PET-OMat-S (machine-learned potential) gives PtHgPb (space group Imma) a K0 of 69 GPa.
PET-MAD-S 1.6 (machine-learned potential) predicts that HfWO4 (space group P4/mmm, no. 123) has a K0 of 274 GPa.
PET-OMat-S (machine-learned potential) gives CdNiTe2 (space group Cm, no. 8) a K0 of 45 GPa.
PET-MAD-S 1.6+D3(BJ) (machine-learned potential) predicts that In4TeSe2S (space group R3m) has a K0 of 29 GPa.
PET-MAD-S 1.6 (machine-learned potential) gives YAg2GaH8 (space group I-4, no. 82) a K0 of 50 GPa.
r²SCAN gives BaCaHf2O6 (space group P4/mmm) a K0 of 173 GPa.
DFT-LDA predicts that AlB2-type WB2 has a K0 of 355 GPa. In the lab, WB2 (P63/mmc) shows a bulk modulus of 349 GPa (powder, ultrasonic).
rigid-ion Morse (force field) predicts that Sr2ZrSnO6 (space group Amm2) (remark: doubtful) has a K0 of 168 GPa.